Computed values

Crystal & Symmetry & System & Theory & Remark & Result & expt. \\
\hline
FePtPdNi & Pmmm & pressure: 8 GPa & PBE & - & total magnetic moment per atom 1.16 μB per atom & - \\
Li$_{3}$Zn & Fm$\bar{3}$m & cell parameters taken from Li$_{3}$Au & PW91 & - & single-crystal elastic constant C44 22.88 GPa; isotropic Poisson ratio (VRH) 0.346 & - \\
CsKPdBr4 & Pmmm & - & PBE & - & average volume per atom 40.4 Å3/atom & - \\
Cd$_{3}$ZnS$_{2}$Se$_{2}$ & Pm & - & Stillinger-Weber (force field) & - & average volume per atom 24.9 Å3/atom & - \\
Mo$_{4}$S$_{3}$Te$_{5}$ & Pm & biaxial ε$_{∥}$ = +1.5%, (001) plane & vdW-DF-cx & - & density of states N(E) averaged over approximately E$_{F}$ ± 0.4 eV 0.387 states/eV per atom & - \\
NbTiAlC & P-3m1 & - & PBEsol & - & a-axis lattice constant 3.062 Å; unit cell dimension c 13.77 Å; ρ 5.340 g/cm³; mean distance to the closest neighbouring atom 2.313 Å & - \\
MnSiS3 & - & sheet & rev-vdW-DF2 & - & mean distance to the closest neighbouring atom 2.321 Å; thickness excluding van der Waals radii 5.604 Å; a-axis lattice constant 3.337 Å; average of the 3 shortest interatomic distances from the Mn site 2.288 Å & - \\
Tc$_{2}$Al & I4/mmm & - & PBEsol & - & basal-plane ρλ 9.665 10⁻¹⁶ Ω m²; ρ$_{0λ}$ along c 12.89 10⁻¹⁶ Ω m² & - \\
beta-anhydrous magnesium chloride & - & - & PBEsol & - & m$_{e}$* 0.37 m_e & - \\
WSeTe & P$\bar{6}$m2 & biaxial ε$_{∥}$ = +1.5%, (0001) plane & rev-vdW-DF2 & - & computed minimum direct band gap 0.342 eV & - \\
Cd$_{2}$ZnS$_{2}$Se & Imm2 & -3.6% [010] uniaxial strain & PBEsol & - & a-axis lattice constant 4.070 Å; length of lattice vector b 11.72 Å; unit cell dimension c 5.935 Å; ρ 5.083 g/cm³; mean distance to the closest neighbouring atom 2.399 Å; smallest first-neighbour distance of zinc 2.304 Å & - \\
YTiAl$_{2}$O$_{6}$ & I$\bar{4}$2m & - & MACE-MPA-0+D3(BJ) (machine-learned potential) & - & average volume per atom 9.6 Å3/atom & - \\
NiPdGe2Co4O8 & C2/m & - & MACE-MPA-0 (machine-learned potential) & without LO-TO splitting & top zone-centre optical mode 690 cm-1 & - \\
InAl$_{2}$BN$_{4}$ & P3m1 & - & mBJ & - & computed minimum direct band gap 1.907 eV & - \\
Cd$_{6}$TeS$_{3}$Se$_{2}$ & Cm & biaxial ε$_{∥}$ = +1%, (001) plane & Stillinger-Weber (force field) & - & average volume per atom 27.5 Å3/atom & - \\
PdRuSi & P$\bar{6}$2m & biaxial ε$_{∥}$ = -1%, (0001) plane & MACE-MPA-0 (machine-learned potential) & - & average volume per atom 14.0 Å3/atom & - \\
spinel dicobalt silicate & - & biaxial ε$_{∥}$ = -1.5%, (001) plane & rigid-ion Morse (force field) & - & average volume per atom 9.5 Å3/atom & unstrained Co2SiO4 (Pnma): volume = 10.51 Å³/atom (55 K, diffraction) \\
Cs$_{2}$LiInCl$_{6}$ & P4/mmm & - & r²SCAN & - & m$_{e}$* 0.64 m_e & - \\
Cd$_{5}$S$_{3}$Se$_{2}$ & R3m & biaxially strained by +2% in the (0001) plane, cell otherwise fixed & Stillinger-Weber (force field) & - & lowest ω$_{opt}$(Γ) (< 0 if imaginary) 45.47 cm-1 & - \\
Ag6AsPO8 & P23 & at 16 GPa & PBE+D3 & doubtful & density of states N(E) averaged over approximately E$_{F}$ ± 0.4 eV 0.068 states/eV per atom & - \\
GST-124 & I$\bar{4}$m2 & - & PBEsol & - & average volume per atom 31.0 Å3/atom & - \\
MoP & P-6m2 & - & PBEsol & - & average volume per atom 14.1 Å3/atom & volume = 14.35 Å³/atom (diffraction) \\
PbCdS$_{2}$ & P4/mmm & pressure: 1.5 GPa & r²SCAN & - & a-axis lattice constant 4.025 Å; unit cell dimension c 5.687 Å; ρ 6.915 g/cm³; mean distance to the closest neighbouring atom 2.843 Å & - \\
cubic Laves phase YIr$_{2}$ & - & biaxially strained by -1.5% in the (001) plane, cell otherwise fixed & vdW-DF & - & density of states N(E) averaged over approximately E$_{F}$ ± 0.2 eV 0.540 states/eV per atom & - \\